DFT results

GGA-PBEsol predicts that BaNb2O6 (space group Pmma) (-0.8% biaxial strain in the (010) plane) has a mean atomic volume of 13.7 Å^3/atom. In experiments on unstrained BaNb2O6 (P21/c), the volume is 13.86 Å³/atom (diffraction).
BEEF-vdW gives chalcopyrite CuInS2 (space group I-42d) an enthalpy of formation of -0.54 eV atom⁻¹. As measured, it has a formation enthalpy of -222 kJ/mol, or -0.574 eV per atom (give or take 0.034, from 902 to 1,110 K, by Knudsen-cell mass spectrometry).
revTPSS predicts that SiI$_{3}$At (space group Pmn2$_{1}$, No. 31) (at 4 GPa) has an electron band mass of 0.50 mₑ.
HSE predicts that neptunium (Np) (space group P4/nmm, No. 129) (+1% biaxial strain in the (001) plane) has a mean atomic volume of 18.0 Å^3/atom. Experimentally, unstrained Np (Pnma) has a volume of 19.22 Å³/atom (diffraction).
SevenNet-0 (machine-learned potential) gives Cu$_{7}$Sb (space group Fm$\bar{3}$m, No. 225) a longitudinal sound speed in the polycrystalline material of 4.288 km/s, a speed of sound (shear waves, polycrystal) of 1.864 km/s and a Θ$_{D}$ (elastic) of 264.7 K.
rev-vdW-DF2 gives Sn$_{2}$Ta$_{2}$SSe$_{7}$ (space group P3m1, No. 156) a mean atomic volume of 23.8 Å^3/atom.
r²SCAN gives Co3Ni2AgIn2 (space group R3m) a mean atomic volume of 14.2 Å^3/atom.
GGA-PBEsol gives LaPdAl (space group Pnma, No. 62) a crystallographic density D$_{x}$ of 7.098 g/cm3, an average nearest-neighbor distance of 2.671 angstrom, a unit-cell parameter a of 7.276 angstrom, a b of 4.558 angstrom, a length of lattice vector c of 7.685 angstrom and a ⟨d$_{NN}$⟩ (La site, 11-fold coordination) of 3.234 angstrom.
HSE gives FeCoPd$_{6}$ (space group P4/mmm, No. 123) (at 10 GPa) a calculated band gap of 0.00 eV.
PET-OMat-S (machine-learned potential) gives Hf2Si5C4Ge3 (space group R3m) (at 1 GPa) a mean atomic volume of 15.5 Å^3/atom.
PBEsol+DMFT gives GaCoF$_{6}$ (space group R$\bar{3}$, No. 148) a largest long-lived d-shell local moment in the paramagnetic state of 3.819 Bohr magnetons and a largest instantaneous d-shell magnetic moment of 3.841 Bohr magnetons.
r²SCAN+D3(BJ) predicts that C$_{4}$H$_{12}$Si (space group Pnma, No. 62) (at 8 GPa) has a mean atomic volume of 6.5 Å^3/atom.
PBEsol+DMFT gives Cu2Sb-type MnAlGe (space group P4/nmm) (-0.5% uniaxial strain along [100]) a calculated band gap of 0.00 eV. Experimentally, unstrained MnAlGe (P4/nmm) has a band gap of 0 eV (metallic, no gap).
SevenNet-l3i5 (machine-learned potential) gives KYNb2O6 (space group I-42m) (remark: without LO-TO splitting) a highest-frequency Γ mode without LO–TO splitting of 579 cm⁻¹.
rev-vdW-DF2 predicts that IrTeF (space group P3m1, No. 156) has a bulk modulus B$_{0}$ of 60 GPa.
PET-OMAD-S (machine-learned potential) gives CdHg5Te6 (space group P3m1) a mean atomic volume of 34.6 Å^3/atom.